Computed values

Al3AsSb2 (Imm2, No. 44) by PET-MAD-S 1.6 (machine-learned potential) => elastic Debye temperature 307.1 K
Nb4SiCN2 (C2/m, No. 12), (001)-plane biaxial strain: +4.5%, cell clamped out of plane by PBE => mean distance to the nearest neighbour 2.222 Å, shortest distance from C to its first shell of neighbours 2.104 Å, longest distance from C to its first shell of neighbours 2.339 Å
MgZn5O6 (P3m1, No. 156) by PBE => formation energy -1.62 eV per atom
Laves phase RbBi2, +2% isotropic strain within the (001) plane by PBEsol => computed band gap 0.00 eV [experimental value: unstrained RbBi2 (Fd-3m): band gap 0 eV (a metal, no gap)]
FeCo2NiB4 (Pm, No. 6) by r2SCAN (remark: doubtful: it includes the strain energy of another functional's geometry) => formation energy -0.26 eV per atom
Ti2NbVO8 (Immm, No. 71), -1.6% isotropic strain within the (010) plane by PBEsol => lattice constant a 5.802 Å, lattice constant b 6.565 Å, lattice constant c 6.483 Å, density 4.944 g/cm³, mean distance to the nearest neighbour 1.937 Å, shortest distance from Ti to its first shell of neighbours 1.929 Å
Zn3InAlO6 (R3m, No. 160) by PBEsol => lattice constant a 3.250 Å, lattice constant c 41.29 Å, density 5.726 g/cm³, mean distance to the nearest neighbour 1.950 Å, shortest distance from Zn to its first shell of neighbours 1.951 Å, longest distance from Zn to its first shell of neighbours 1.983 Å
ordered Ga0.8Al0.2As (Imm2, No. 44), under uniaxial strain of +1.5% in the [010] direction by PBE0@PBE => computed band gap 1.96 eV [experimental value: Ga0.8Al0.2As (alloy, F-43m): band gap 1.7 eV (film, host layers of quantum well solar cell)]
ordered In0.25Al0.75N (P3m1, No. 156) by r2SCAN (remark: without LO-TO splitting) => highest zone-center phonon frequency 836 cm⁻¹
PtGeO2 (P4mm, No. 99) by rev-vdW-DF2 => lattice constant a 3.925 Å, lattice constant c 3.622 Å, density 8.919 g/cm³, mean distance to the nearest neighbour 2.076 Å
Mo4InS8 (F-43m) by rev-vdW-DF2 => net magnetic moment 0.07 μB per atom
GeS, 2D sheet, in-plane εxx = εyy = -3% by PBE => mean distance to the nearest neighbour 2.431 Å, height between the outermost atoms 2.576 Å, shortest distance from Ge to its first shell of neighbours 2.431 Å, longest distance from Ge to its first shell of neighbours 2.442 Å